Simulation summary

Within r2SCAN meta-GGA, Li4PtSn3 [R-3m] is found to have a volume of 17.9 Å³/atom.
Within r2SCAN meta-GGA, AuLi3Na2Sb2 [No. 194] is found to have a volume of 23.0 Å³/atom.
Cs2GeIF5 [R32] was studied in r2SCANh, where its volume equals 27.5 Å³/atom.
In experiments on NaO2Ru (R-3m), the volume is 10.84 Å³/atom (diffraction). NaO2Ru [No. 227] was studied in r2SCAN meta-GGA, where its volume equals 10.6 Å³/atom.
wolframite-type ScTaO4 [P2/c] was studied in DFT (PBE), where its volume equals 11.9 Å³/atom.
Within r2SCAN+rVV10, BiTe3Y [No. 166] is found to have a volume of 35.0 Å³/atom.
C2KNa [No. 194] was studied in r2SCAN meta-GGA, where its volume equals 20.4 Å³/atom.
Within DFT (PBE), CGaHf3 [No. 221] is found to have a volume of 17.6 Å³/atom.